Simulation summary

We ran r2SCAN+U on potassium tetrafluoromanganate(III) (#15) (element: K) and found that its theoretical bandgap after full potassium extraction is 1.41 eV.
When F₆NRa₂V (#65) is calculated with r2SCAN+U, the total magnetic moment per atom is 0.00 μB per atom.
We ran GGA-PBE on As₃CuZr₅ (#193) and found that its total magnetic moment per atom is 0.00 μB per atom.
When HHf₄Sb₂ (#107) is calculated with r²SCAN, the E_f is -0.50 eV/atom.
We ran r²SCAN on trisodium vanadate (#161) and found that its E_f is -2.32 eV/atom. In experiments on Na3VO4 (phase not stated), the formation enthalpy is -420 kcal/mol (298 K).
When C₄N₃Ni (#69) is calculated with r2SCAN+rVV10, the theoretical energy gap is 1.25 eV.
We ran r²SCAN on MnO₃Pd₂ (#40) and found that its highest magnetic moment on any atom is 3.83 Bohr magnetons, its magnetization is 0.00 T and its energy of the lowest non-ferromagnetic order relative to the ferromagnetic state is -46 meV per magnetic atom.
We ran r2SCAN+U on LiNaO₄V₂ (#38) and found that its theoretical density is 4.13 g/cm^3.
When caesium hexabromoniobate(V) (#15) is calculated with r2SCAN+rVV10, the volume is 32.4 Å³/atom.
We ran r²SCAN on tungstic oxide (#129) and found that its volume is 13.9 Å³/atom. Experimentally, it has a volume of 13.83 Å³/atom (diffraction).
When Cs4PbMnS4 (I-4) is calculated with GGA-PBE, the highest magnetic moment on any atom is 3.87 Bohr magnetons, the magnetization is 0.00 T and the energy of the lowest non-ferromagnetic order relative to the ferromagnetic state is -33 meV per magnetic atom.
We ran r²SCAN on Tl2MnS6 (R-3) and found that its total magnetic moment per atom is 0.00 μB per atom.
We ran r²SCAN on dinickel boride (#141) and found that its volume is 9.5 Å³/atom. Measurements on Ni2B (I4/mcm) find a volume of 8.82 Å³/atom (diffraction).
We ran r2SCANh on Cs2NbSF5 (I4mm) and found that its theoretical energy gap is 4.13 eV.
We ran r2SCAN+U on NiO₅PV (#15) and found that its energy of the lowest non-ferromagnetic order relative to the ferromagnetic state is 7 meV per magnetic atom.
We ran r2SCAN+U on La₂MnO₆Ru (#14) and found that its theoretical energy gap is 0.20 eV.
We ran r²SCAN on AsP₂Sc₄ (#15) and found that its total magnetic moment per atom is 0.00 μB per atom.
We ran r²SCAN on C₂HoNi (#38) (remark: 4f moments left out) and found that its total magnetic moment per atom is 0.00 μB per atom.
We ran r2SCAN+rVV10 on KGeCl3 (P212121) and found that its E_f is -1.52 eV/atom.
We ran r²SCAN on cubic GdNiSb and found that its volume is 21.6 Å³/atom.
We ran r²SCAN on Br₈Li₆Pd (#47) and found that its theoretical density is 3.78 g/cm^3, its energy relative to the most stable decomposition products is 38 meV per atom and its cohesive energy of the solid is 3.06 eV/atom.
We ran r²SCAN on MgAu2In (Fm-3m) and found that its G-modulus is 16 GPa and its elastic modulus (E) is 46 GPa.
When ClEuGaO₂ (#12) is calculated with r²SCAN, the volume is 17.4 Å³/atom.
When AuH₂Y (#63) is calculated with r²SCAN, the total magnetic moment per atom is 0.00 μB per atom.
We ran HSE on As₄Cd₃La₂ (#156) and found that its theoretical direct band gap is 1.12 eV.
We ran GGA-PBE on La₄SSbSe₂ (#139) and found that its volume is 29.5 Å³/atom.
When CrLuO₄ (#88) is calculated with GGA-PBEsol, the E_f is -2.61 eV/atom.
When Ga₃IrSe₃ (#8) is calculated with r2SCAN+rVV10, the volume is 20.3 Å³/atom.
When BeCN₂ (#160) is calculated with r2SCAN+rVV10, the theoretical direct band gap is 5.13 eV.
When CsTc3Te3 (P63/m) is calculated with GGA-PBEsol (remark: the magnetic order is undecided), the highest magnetic moment on any atom is 0.52 Bohr magnetons, the magnetization is 0.11 T, the abs(P(EF)) is 33 % and the energy of the lowest non-ferromagnetic order relative to the ferromagnetic state is 0.0 meV per magnetic atom.
When BeTlSb (P-6m2) is calculated with r²SCAN, the E_f is 0.08 eV/atom.
We ran r2SCAN+rVV10 on Cl₆CuK₂Mn (#55) and found that its highest magnetic moment on any atom is 4.22 Bohr magnetons, its magnetization is 0.20 T and its energy of the lowest non-ferromagnetic order relative to the ferromagnetic state is 11 meV per magnetic atom.